Simulation summary

Ni<sub>2</sub>PtFe (space group Pmm2)
functional: SevenNet-0 (machine-learned potential)
wavenumber of the lowest-lying optical phonon at the Brillouin zone centre (negative if imaginary): 83.26 cm-1

Janus SnSSe (space group P3m1)
functional: GW (G₀W₀@PBE)
calculated minimum direct band gap: 1.896 eV

Al<sub>3</sub>Ga<sub>2</sub>As<sub>3</sub>Sb<sub>2</sub> (space group R3m), (11-20)-plane biaxial strain: +3%
functional: PBEsol
volume: 26.4 A^3/atom

Na<sub>3</sub>OI (space group Pm-3m), (001)-plane biaxial strain: +1.2%
functional: RPBE
volume: 23.0 A^3/atom

rock-salt SnTe
functional: PBE
volume: 33.5 A^3/atom
measured: volume 31.55 Å³/atom (diffraction)

cubic CsPbBr3 (space group Pm-3m), -1.5% uniaxial strain along [110]
functional: PBEsol
reciprocal of the direction-averaged inverse hole effective mass: 0.132 m₀
strain-induced change in total energy: 0.423 meV/atom
uniaxial stress (tension positive): -0.214 GPa
measured: unstrained CsPbBr3 (Pnma): hole mass 0.24 m_e (single crystal, angle-resolved photoelectron spectroscopy)

TiMgB<sub>4</sub> (space group Pmmm)
functional: PBEsol
DOS within ~0.2 eV of E<sub>F</sub>: 0.306 states/eV per atom

HgSbO<sub>2</sub> (space group R-3m)
functional: PBE
remark: doubtful
formation energy: -0.67 eV/atom